GGA-PBEsol gives monoclinic SrAu₃Ge (space group C2/m, no. 12) a density of electronic states g(E) within roughly 0.4 eV on either side of the Fermi level of 0.381 states/eV per atom.

HSE06 hybrid DFT gives tetragonal SrPtCuAs₂ (space group P4/nmm, no. 129) (remark: doubtful: it includes the strain energy of another functional's geometry) an enthalpy of formation of -0.79 eV/atom.

PBEsol+DMFT predicts that a S dopant on an O site (4-fold site) in orthorhombic Mg₂PdO₄ (space group Cmmm, no. 65) (S doping level: 12.5%) has a largest long-lived d-shell local moment in the paramagnetic state of 0.036 μ_B and a max. instantaneous d moment of 1.096 μ_B.

DFT-LDA predicts that a Ti dopant on a vanadium site in hexagonal VS (space group P6̄m2, no. 187) (1 in every 18 substituted) (remark: doubtful: it includes the strain energy of another functional's geometry) has a ΔE_sub of -0.99 eV.

HSE06+D3 predicts that a nanosheet of trigonal AlAsSiS (space group P3m1, no. 156) (1 monolayer) has an energy of cleavage of 0.21 J/m^2.

r2SCAN+SOC gives a neutral La vacancy (site 2 of 2) in La6P5S (space group C2/m) (36-atom cell) a density of electronic states g(E) within roughly 0.4 eV on either side of the Fermi level of 0.136 states/eV per atom.

DFT-LDA gives a Cu dopant on a Hg site (site 1 of 2) in monoclinic AgHg₂InS₄ (space group Cm, no. 8) (1 in every 8 substituted) (remark: doubtful: it includes the strain energy of another functional's geometry) a ΔE_sub of 0.00 eV.

r2SCAN meta-GGA predicts that SnGa4O7 (space group Pmn21) has a computed widest DOS gap near the Fermi level EF of 3.126 eV and a computed energy of the lowest unoccupied state relative to the highest occupied state of 3.126 eV.

r2SCAN meta-GGA gives monoclinic Ti₃RhCo₄Ir₄ (space group P2/m, no. 10) a G_VRH of 108.0 GPa, a Young's modulus (Voigt–Reuss–Hill average) of 278.1 GPa, a ΔH_mix relative to Ti₃RhCo₈ (P2/m) and Ti₃RhIr₈ (P2/m) of -4.759 meV atom⁻¹, a ν (Hill average) of 0.288, an isotropic aggregate VP of 5.289 km/s and a polycrystalline transverse sound velocity of 2.888 km/s.

GFN1-xTB (tight binding) predicts that monoclinic Ge₅Si₇ (space group P2, no. 3) has a computed widest DOS gap near the Fermi level EF of 0.305 eV and a computed energy of the lowest unoccupied state relative to the highest occupied state of 0.305 eV.

MVS gives the (110) surface of Ru2NiAl2 (space group I4mm) (6.2 Å film) a computed energy gap of 0.00 eV.

MACE-MPA-0 (machine-learned potential) gives In substituting for Ti in TiCoSi (space group P-62m) (1 in 9) a ΔE_sub of 2.68 eV.

r2SCAN+D3(BJ) predicts that a sheet of SnGeSe4 (space group C2/c) (2 layers) has an ionization energy of 6.09 eV.

r2SCAN meta-GGA predicts that In substituting for Al (5-fold site) in LaAl3Si (space group I4mm) (1 in 15) has a ΔE_sub of 0.31 eV.

r2SCAN meta-GGA gives triclinic Zr₁₃V₂Ni₁₂Al₃ (space group P1, no. 1) (two solute atoms near each other) a density of electronic states g(E) within roughly 0.4 eV on either side of the Fermi level of 0.762 states/eV per atom, a spin polarization near the Fermi level of 2.27 %, a net μ_spin per cell of 3.163 μ_B and a maximum local spin moment of 2.280 μ_B.

GGA-PBEsol gives monoclinic AgSbSe₃ (space group C2/m, no. 12) an enthalpy of formation of -0.11 eV/atom.

r2SCAN+SOC predicts that an As dopant on a vanadium site in L10 VIr (space group P4/mmm, no. 123) (1 in every 16 substituted) (remark: doubtful: it includes the strain energy of another functional's geometry) has a ΔE_sub of 1.15 eV.

vdW-DF3-opt2 predicts that a nanosheet of Pt₃TeSe₅ (remark: doubtful) has an electron affinity χ of 4.67 eV.

HISS gives α-NiMoO₄ a computed widest DOS gap near the Fermi level EF of 4.998 eV, a computed energy of the lowest unoccupied state relative to the highest occupied state of 4.998 eV and a maximum local spin moment of 1.769 μ_B. As measured, it has a band gap of 2.2 eV and an ordered moment of 1.62 μB (for Ni, 1.5 K, neutron powder diffraction).

r2SCAN meta-GGA gives rhombohedral KCrTe₂ (space group R3̄m, no. 166) a volume of 29.7 Å3/atom.

r2SCAN+rVV10 gives a neutral Sc monovacancy (next to 10 Cu and 8 Ni) in orthorhombic Sc₂Ni₅Cu₅ (space group Pmmm, no. 47) (24-atom supercell, elemental reference states) a formation enthalpy of 3.85 eV.

GGA-PBEsol predicts that cubic Fe₂CoAl (space group F4̄3m, no. 216) (remark: doubtful: the average over energy may be far from the value at the Fermi level itself, and can even change the other way) has a spin polarization near the Fermi level of -8.43 %.

HSE06 hybrid DFT gives a rhombohedral Sc₄Ru₂ZnGa(112̄0) slab (space group R3̄m, no. 166) (6.9-Å-thick slab) a density of electronic states g(E) within roughly 0.2 eV on either side of the Fermi level of 0.521 states/eV per atom.

GGA-PBEsol predicts that a Te dopant on a Se site in a sheet of Mg₂SeI₂ (1 in every 7 substituted) has a computed widest DOS gap near the Fermi level EF of 2.511 eV and a computed energy of the lowest unoccupied state relative to the highest occupied state of 2.511 eV.